First-principles data

Crystal; Space group; System; Functional; Remark; Cell volume per atom [Å3/atom]; experiment
NiPdRh4Ti2; Cmmm; -; PET-OMat-S (machine-learned potential); -; 14.0; -
CoMn2Pt5; P3m1; -; DFT-PBEsol; -; 14.1; -
La4IrSeS2; P2/m; -; DFT-r2SCAN; -; 27.0; -
P3Sr; C2/m; under 1 GPa; PET-OMat-S (machine-learned potential); -; 21.8; -
MnNiZr8; C2/m; under uniaxial strain of -1.5% in the [010] direction; DFT-PBEsol; -; 19.5; -
Ga3In2NSb4; R3m; -; DFT-r2SCAN; -; 27.9; -
GaMn2Nb; Fm-3m; -; MACE-MPA-0 (machine-learned potential); -; 14.2; -
Al4AsInSb4; I-4; under 1 GPa; PET-OMat-S (machine-learned potential); -; 29.2; -
Fe2Ga2S5; P-3m1; -; DFT (LDA); "not the ground state; doubtful"; 16.3; -
As2In3P; Imm2; biaxial ε_∥ = -1.6%, (001) plane; DFT-r2SCAN; -; 27.1; -
CoNbRh2; P4/mmm; -; DFT-PBEsol; -; 13.4; -
CuGa4Mn5; P4/mmm; -; DFT-PBEsol; -; 12.5; -
GaSiZr4; I422; -; DFT-HSE06; -; 19.8; -
AlCu2GaO4; P-3m1; biaxial ε_∥ = -0.8%, (0001) plane; DFT-r2SCAN; -; 10.3; -
TiMnTe4; C2/m; +1.6% biaxial strain in the (100) plane; rev-vdW-DF2; -; 26.3; -
C10H9N3; P-1; under 2 GPa; rVV10; -; 8.7; C10H9N3 (P-1) at ambient pressure: volume = 10.40 Å³/atom (200 K, diffraction)
Sr4Si3O10; I4/mmm; -; rigid-ion Morse (force field); -; 11.3; -
Al7As4Sb3; R3; under uniaxial strain of +2.4% in the [0001] direction; DFT-PBEsol; -; 25.8; -
AgAl4Co3; P4/mmm; -; HSE12s; -; 12.4; -
Ir7Ni2; P-31m; -; r2SCAN+rVV10; -; 13.4; -
N2Zn3; P-3m1; -; DFT-r2SCAN; -; 11.0; -
C4H10N12O8; C2/c; -; rVV10; -; 9.9; volume = 10.27 Å³/atom (296 K, diffraction)
BiHf5N4; C2/m; -; DFT-PBEsol; -; 15.7; -
In2Al4P3Sb3; P3m1; -1% biaxial strain in the (0001) plane; SG4; -; 25.7; -
Al2Cu4Y; I4/mmm; biaxial ε_∥ = -2.4%, (001) plane; DFT-PBEsol; -; 14.1; -
Nb4W; C2/m; -; DFT-PBEsol; -; 17.0; -
CrCsTe2; R3m; -; DFT-r2SCAN; -; 33.0; -
C4CaCo4Sr; I422; -; DFT-r2SCAN; -; 15.1; -
Au5Pd; P4/mmm; -; DFT-PBEsol; -; 16.6; -
In4SnSe4; Pa-3; -; DFT-HSE06; -; 30.1; -
Zr12Al5InN6; P-62m; -; DFT-PBEsol; -; 16.3; -
BSe; R-3m; under 4 GPa; rev-vdW-DF2; -; 15.0; -